Simulation summary

Task: estimate the r2SCAN meta-GGA result for Cs2MgH4 in I4/mmm, No. 139.
Answer: mean atomic volume 19.5 A^3/atom
Experiment gives Cs2MgH4 (Pnma) a volume of 23.59 Å³/atom (diffraction).

Q: What does DFT (PBEsol) give for In4As2PSb in I-4, No. 82 (-1% biaxial strain in the (001) plane)?
A: The mean atomic volume is 28.7 A^3/atom.

Task: estimate the HSE06 hybrid DFT result for GaIn4P2As3 in Imm2, No. 44 (+2% biaxial strain in the (001) plane).
Answer: mean atomic volume 26.7 A^3/atom

Task: estimate the DFT (PBEsol) result for calcium hexafluorotitanate (CaTiF6) in Fm-3m, No. 225 (+2% uniaxial strain along [110]).
Answer: mean atomic volume 17.5 A^3/atom
Experimentally, unstrained CaTiF6 (R-3m) has a volume of 16.99 Å³/atom (diffraction).

Task: estimate the HSE06 hybrid DFT result for CsZn2BO3Cl2 in R32, No. 155.
Answer: mean atomic volume 23.4 A^3/atom

Task: estimate the r2SCAN meta-GGA result for CsSnFBr2 in P21/m, No. 11.
Answer: mean atomic volume 31.9 A^3/atom

Q: What does DFT (PBEsol) give for SnSiC in P-3m1, No. 164?
A: The mean atomic volume is 17.7 A^3/atom.

Q: What does PET-OMat-S (machine-learned potential) give for Sn5S2Se2Te in R3m, No. 160 (+2.4% biaxial strain in the (10-10) plane)?
A: The mean atomic volume is 28.5 A^3/atom.

Q: What does DFT-LDA give for palladium selenite (PdSeO3) in P21/m, No. 11 (-2.4% biaxial strain in the (001) plane)?
A: The mean atomic volume is 13.7 A^3/atom.
In experiments on unstrained PdSeO3 (P21/m), the volume is 15.14 Å³/atom (193 K, diffraction).

Q: What does DFT (PBEsol) give for In3Al2AsN2P2 in Cm?
A: The mean atomic volume is 19.1 A^3/atom.

Q: What does DFT (PBEsol) give for L12 TaRh3 (-3.6% uniaxial strain along [110])?
A: The mean atomic volume is 14.0 A^3/atom.
When unstrained TaRh3 (Pm-3m) is measured, the volume is 14.38 Å³/atom (diffraction).

Q: What does SevenNet-l3i5 (machine-learned potential) give for BaMg4Ge2Si in P4/mmm, No. 123?
A: The mean atomic volume is 23.7 A^3/atom.

Q: What does DFT (PBEsol) give for RbSrCO3F in P-6m2, No. 187?
A: The mean atomic volume is 16.4 A^3/atom.
In the lab, it shows a volume of 16.65 Å³/atom (293 K, diffraction).

Task: estimate the HSE12 result for TiAl in Fd-3m (remark: doubtful).
Answer: mean atomic volume 16.4 A^3/atom

Q: What does rVV10 give for HfSnPtSe6 in R3, No. 146 (at 4.5 GPa)?
A: The mean atomic volume is 23.1 A^3/atom.

Task: estimate the r2SCAN+rVV10 result for WPt2S6 in C2/m, No. 12.
Answer: mean atomic volume 19.8 A^3/atom